ScTi2BiO6 (R3)
functional: DFT (PBEsol)
mass density: 6.487 g/cm3
mean nearest-neighbour (NN) spacing: 2.039 Å
a-axis length: 5.514 Å
unit cell dimension c: 13.00 Å
average of the 6 shortest interatomic distances from the Ti site: 2.023 Å

Mn2SiO4 (Fd-3m)
functional: DFT (PBEsol)
remark: not the ground state
mass density: 4.562 g/cm3
mean nearest-neighbour (NN) spacing: 1.819 Å
a-axis length: 8.378 Å
average of the 6 shortest interatomic distances from the Mn site: 2.177 Å
observed: Mn2SiO4 (Pnma): density 4.1 g/cm³ (293 K)

LuIn3O6 (R3)
functional: DFT (PBE)
mass density: 7.632 g/cm3
mean nearest-neighbour (NN) spacing: 2.161 Å
a-axis length: 5.587 Å
unit cell dimension c: 14.86 Å
average of the 6 shortest interatomic distances from the Lu site: 2.231 Å

diamond-cubic Ge (Fd-3m)
functional: DFT (PBE)
mass density: 5.057 g/cm3
mean nearest-neighbour (NN) spacing: 2.493 Å
a-axis length: 5.757 Å
average of the 4 shortest interatomic distances from the Ge site: 2.493 Å
observed: density 5.35 g/cm³ (diamond type), a = 5.657 Å (diamond)

Pt3Cu4Al5 (Cmm2)
functional: DFT (PBEsol)
mass density: 9.623 g/cm3
mean nearest-neighbour (NN) spacing: 2.444 Å
a-axis length: 4.539 Å
lattice parameter b: 8.937 Å
unit cell dimension c: 8.288 Å
d_avg (Pt site to first-shell neighbours): 2.543 Å

BaSnO2Te (P4/mmm)
functional: DFT (PBEsol)
mass density: 6.328 g/cm3
mean nearest-neighbour (NN) spacing: 2.512 Å
a-axis length: 4.435 Å
unit cell dimension c: 5.544 Å
average of the 2 shortest interatomic distances from the Te site: 2.772 Å

InGa4P5 (I-4m2)
functional: DFT (PBEsol)
mass density: 4.315 g/cm3
mean nearest-neighbour (NN) spacing: 2.379 Å
a-axis length: 3.902 Å
unit cell dimension c: 27.73 Å
average of the 4 shortest interatomic distances from the P site: 2.395 Å

Na2MgF4 (I4/mmm)
functional: DFT (PBEsol)
mass density: 2.764 g/cm3
mean nearest-neighbour (NN) spacing: 2.015 Å
a-axis length: 3.861 Å
unit cell dimension c: 11.79 Å
average of the 9 shortest interatomic distances from the Na site: 2.616 Å

PbTiO2Te (P4/mmm)
functional: DFT (r2SCAN)
mass density: 7.417 g/cm3
mean nearest-neighbour (NN) spacing: 2.361 Å
a-axis length: 4.094 Å
unit cell dimension c: 5.539 Å
average of the 2 shortest interatomic distances from the Te site: 2.769 Å

BaH2 (Pnma)
functional: DFT (r2SCAN)
mass density: 4.185 g/cm3
mean nearest-neighbour (NN) spacing: 2.665 Å
a-axis length: 6.792 Å
lattice parameter b: 4.146 Å
unit cell dimension c: 7.852 Å
shortest interatomic distance involving Ba: 2.599 Å
observed: density 4.2 g/cm³ (273 K), a = 6.81, b = 4.168, c = 7.87 Å (powder X-ray diffraction, on the paper's own axes)

Na2Nb2O3Se3 (R3)
functional: DFT (PBE)
mass density: 4.611 g/cm3
mean nearest-neighbour (NN) spacing: 2.230 Å
a-axis length: 6.185 Å
unit cell dimension c: 16.85 Å
d_avg (Se site to first-shell neighbours): 2.406 Å

W2S3Se (P-3m1)
functional: r2SCAN+D3(BJ)
mass density: 8.088 g/cm3
mean nearest-neighbour (NN) spacing: 2.427 Å
a-axis length: 3.200 Å
unit cell dimension c: 25.14 Å
average of the 6 shortest interatomic distances from the W site: 2.437 Å

Hf2ZrC3 (I4/mmm)
functional: DFT (r2SCAN)
mass density: 10.56 g/cm3
mean nearest-neighbour (NN) spacing: 2.318 Å
a-axis length: 3.298 Å
unit cell dimension c: 13.99 Å
average of the 6 shortest interatomic distances from the Zr site: 2.337 Å

Mg2CdZnO4 (Cm)
functional: DFT (PBEsol)
mass density: 5.743 g/cm3
mean nearest-neighbour (NN) spacing: 2.141 Å
a-axis length: 10.74 Å
lattice parameter b: 6.183 Å
unit cell dimension c: 7.587 Å
conventional unit-cell parameter β: 90.10 °

Co2CrSi (Fm-3m)
functional: DFT (PBE)
mass density: 7.351 g/cm3
mean nearest-neighbour (NN) spacing: 2.440 Å
a-axis length: 5.634 Å
average of the 8 shortest interatomic distances from the Cr site: 2.440 Å

RbZn2AsSe (I-4m2)
functional: DFT (PBEsol)
mass density: 4.393 g/cm3
mean nearest-neighbour (NN) spacing: 2.564 Å
a-axis length: 4.497 Å
unit cell dimension c: 13.84 Å
average of the 3 shortest interatomic distances from the Zn site: 2.456 Å

Cd2BiCl (R3m)
functional: PBE+D3(BJ)
mass density: 5.690 g/cm3
mean nearest-neighbour (NN) spacing: 2.829 Å
a-axis length: 4.866 Å
average of the 4 shortest interatomic distances from the Bi site: 2.812 Å

HfMnSi (Pnma)
functional: DFT (PBEsol)
mass density: 9.921 g/cm3
mean nearest-neighbour (NN) spacing: 2.461 Å
a-axis length: 6.448 Å
lattice parameter b: 3.621 Å
unit cell dimension c: 7.499 Å
average of the 6 shortest interatomic distances from the Mn site: 2.521 Å

TlInZr2O6 (Amm2)
functional: DFT (PBEsol)
mass density: 6.904 g/cm3
mean nearest-neighbour (NN) spacing: 2.104 Å
a-axis length: 8.145 Å
lattice parameter b: 5.800 Å
unit cell dimension c: 6.086 Å
average of the 5 shortest interatomic distances from the In site: 2.212 Å

Ti3Ir3Ge2Si (P3)
functional: DFT (PBEsol)
mass density: 11.11 g/cm3
mean nearest-neighbour (NN) spacing: 2.489 Å
a-axis length: 6.331 Å
unit cell dimension c: 3.850 Å
average of the 8 shortest interatomic distances from the Ir site: 2.619 Å

SICl (R-3)
functional: DFT (PBEsol)
mass density: 3.016 g/cm3
mean nearest-neighbour (NN) spacing: 2.513 Å
a-axis length: 17.10 Å
unit cell dimension c: 7.608 Å
d_avg (S site to first-shell neighbours): 2.559 Å

Ca2OsH6 (Fm-3m)
functional: DFT (PBEsol)
mass density: 5.011 g/cm3
mean nearest-neighbour (NN) spacing: 1.901 Å
a-axis length: 7.156 Å
average of the 12 shortest interatomic distances from the Ca site: 2.531 Å

VCo2Sn (Fm-3m)
functional: DFT (PBE)
mass density: 8.751 g/cm3
mean nearest-neighbour (NN) spacing: 2.607 Å
a-axis length: 6.020 Å
average of the 8 shortest interatomic distances from the Sn site: 2.607 Å
observed: a = 5.96 Å (L2_1 Heusler)

BaAlSi (P-6m2)
functional: DFT (r2SCAN)
mass density: 3.825 g/cm3
mean nearest-neighbour (NN) spacing: 2.856 Å
a-axis length: 4.302 Å
unit cell dimension c: 5.211 Å
average of the 3 shortest interatomic distances from the Si site: 2.484 Å

Ta2MoIn (Fm-3m)
functional: DFT (PBEsol)
mass density: 13.50 g/cm3
mean nearest-neighbour (NN) spacing: 2.839 Å
a-axis length: 6.555 Å
average of the 8 shortest interatomic distances from the In site: 2.839 Å

ZrSiC2 (P6_3mc)
functional: DFT (PBEsol)
mass density: 4.519 g/cm3
mean nearest-neighbour (NN) spacing: 1.951 Å
a-axis length: 3.357 Å
unit cell dimension c: 10.79 Å
average of the 4 shortest interatomic distances from the Zr site: 2.130 Å

CoNiCuAl (P4mm)
functional: DFT (PBEsol)
mass density: 7.564 g/cm3
mean nearest-neighbour (NN) spacing: 2.436 Å
a-axis length: 2.880 Å
unit cell dimension c: 5.508 Å
average of the 14 shortest interatomic distances from the Co site: 2.609 Å

Ga2B3As5 (R3m)
functional: DFT (r2SCAN)
mass density: 5.288 g/cm3
mean nearest-neighbour (NN) spacing: 2.146 Å
a-axis length: 3.628 Å
unit cell dimension c: 45.18 Å
average of the 4 shortest interatomic distances from the B site: 2.163 Å

Pt3Cd4 (C2/m)
functional: DFT (PBE)
mass density: 11.66 g/cm3
mean nearest-neighbour (NN) spacing: 2.748 Å
a-axis length: 12.55 Å
lattice parameter b: 4.472 Å
unit cell dimension c: 5.559 Å
conventional unit-cell parameter β: 109.1 °

WSi2 (P6/mmm)
functional: DFT (PBE)
mass density: 9.397 g/cm3
mean nearest-neighbour (NN) spacing: 2.537 Å
a-axis length: 4.360 Å
unit cell dimension c: 2.577 Å
shortest interatomic distance involving W: 2.577 Å
observed: WSi2 (C11b, I4/mmm): density 9870 kg/m³

Ba6GeN2Te (P-6m2)
functional: DFT (PBE)
mass density: 5.234 g/cm3
mean nearest-neighbour (NN) spacing: 2.907 Å
a-axis length: 7.589 Å
unit cell dimension c: 6.693 Å
average of the 12 shortest interatomic distances from the Ge site: 3.914 Å

Lu3TaO7 (Cmmm)
functional: DFT (PBE)
mass density: 9.502 g/cm3
mean nearest-neighbour (NN) spacing: 2.078 Å
a-axis length: 7.268 Å
lattice parameter b: 10.40 Å
unit cell dimension c: 3.782 Å
d_avg (Lu site to first-shell neighbours): 2.331 Å